DFT results

Task: estimate the the study of doping limits (r2SCAN, against HSE06's band edges) result for LuCuO2 in R-3m.
Answer: p-type doping limit above the VBM -0.19 eV

Q: What does r2SCAN give for Nb in dilute solid solution in Zr<sub>3</sub>HfC<sub>4</sub> in Pm-3m, No. 221?
A: The solution energy of Nb relative to its pure element is -1.56 eV, the solution energy of Nb referenced to its chemical potential at saturation is -0.09 eV and the ΔV<sub>rel</sub>(Nb) is -4.3 Å³.

Q: What does r2SCAN give for the (010) surface of Cu3AsSe3S in Cm?
A: The surface energy γ is 0.31 J/m².

Q: What does r2SCAN give for La2Si3 in P-1?
A: The mass density is 4.98 g/cm3, the decomposition energy (negative if stable) is 58 meV atom⁻¹, the E<sub>coh</sub> is 5.08 eV per atom and the density of states at the Fermi energy is 0.46 per eV per atom.

Q: What does HSE06 give for Ni<sub>8</sub>Pb<sub>7</sub>SiI<sub>8</sub>O<sub>48</sub> in P1, No. 1 (remark: the magnetic order is undecided)?
A: The maximum local magnetic moment is 1.71 μ_B, the saturation magnetic polarisation J<sub>s</sub> is 0.02 T and the magnetic energy difference ΔE = E<sub>other</sub> − E<sub>FM</sub> (lowest-energy other order) is -1 meV per magnetic atom.

Q: What does HSE06 give for La2MgO4 in Cmce?
A: The calculated minimum direct band gap is 4.67 eV.

Q: What does r2SCAN+rVV10 give for BiNdLi in Pnma, No. 62?
A: The modulus of rigidity (G) is 30 GPa and the Young's modulus (Y) is 75 GPa.

Task: estimate the r2SCAN result for AlIrZr in P-62m, No. 189.
Answer: mass density 9.91 g/cm3, E<sub>coh</sub> 6.47 eV per atom and density of states at the Fermi energy 0.571 per eV per atom

Q: What does r2SCAN+rVV10 give for orthorhombic InAgS<sub>2</sub>?
A: The atomic volume is 24.3 A^3/atom.
As measured, it has a volume of 24.22 Å³/atom (diffraction).

Task: estimate the HSE06 result for Mg<sub>4</sub>TeS<sub>3</sub> in Pm-3m, No. 221.
Answer: calculated minimum direct band gap 2.67 eV

Q: What does r2SCAN give for the (331) surface plane of Ru<sub>2</sub>TaY in Fm-3m, No. 225?
A: The surface energy γ is 2.14 J/m².

Q: What does DD-RSH-CAM with spin-orbit coupling give for Cd<sub>2</sub>TeSe in P-4m2, No. 115?
A: The calculated electronic band gap is 1.51 eV.

Task: estimate the the study of a defect in HSE06 (with r2SCAN's lattice and size correction) result for substitutional oxygen on the phosphorus site (O<sub>P</sub>) in Ga<sub>4</sub>CdP<sub>4</sub>S in R3m, No. 160.
Answer: HSE06 acceptor ionisation energy of the defect, measured from the top of the valence band 1.35 eV, deepest defect transition level measured from the nearer of the VBM and CBM (HSE06) 1.00 eV and O donor level below the conduction band minimum (HSE06) 1.00 eV

Q: What does PBE0 give for Y24Al7OsO48 in Cm?
A: The calculated electronic band gap is 2.71 eV.

Q: What does r2SCAN+D4 give for Li2HfI6 in R-3?
A: The atomic volume is 34.8 A^3/atom.

Task: estimate the PBEsol result for Zr6Ga2C in P21/c.
Answer: mass density 6.73 g/cm3, decomposition energy (negative if stable) 99 meV atom⁻¹ and density of states at the Fermi energy 1.01 per eV per atom

Task: estimate the r2SCAN result for Be<sub>3</sub>Nb<sub>3</sub>B in Imm2, No. 44.
Answer: net magnetic moment μ 0.00 μB per atom

Q: What does r2SCAN give for the (110) surface plane of bcc Ba (remark: on (110))?
A: The r2SCAN E<sub>act</sub> for surface dissociation of NH<sub>3</sub> (gas-phase initial state) is 0.38 eV, the r2SCAN activation energy for dissociation of adsorbed NH<sub>3</sub> is 0.90 eV, the energy of the NH<sub>3</sub> dissociation transition state with the r2SCAN functional is 0.375 eV and the r2SCAN dissociative adsorption energy of NH<sub>3</sub> (adjacent fragments) is -1.89 eV.

Q: What does r2SCAN+rVV10 give for the (102) surface plane of BeMgTe<sub>2</sub> in I-42d, No. 122?
A: The surface energy γ is 0.48 J/m².

Task: estimate the r2SCAN+rVV10 result for ScGe<sub>3</sub> in Cmcm, No. 63.
Answer: atomic volume 18.3 A^3/atom

Task: estimate the r2SCAN result for Y<sub>8</sub>Si<sub>11</sub> in P-6m2, No. 187.
Answer: net magnetic moment μ 0.00 μB per atom

Q: What does LDA give for Ac<sub>4</sub>GeTe<sub>3</sub> in Cmmm, No. 65?
A: The K<sub>0</sub> is 59 GPa.

Q: What does r2SCAN give for ZnTi<sub>2</sub>N in R-3m, No. 166?
A: The atomic volume is 12.9 A^3/atom.

Task: estimate the r2SCAN+rVV10 result for BiLiBr<sub>4</sub> in C2/m, No. 12.
Answer: K<sub>0</sub> 16 GPa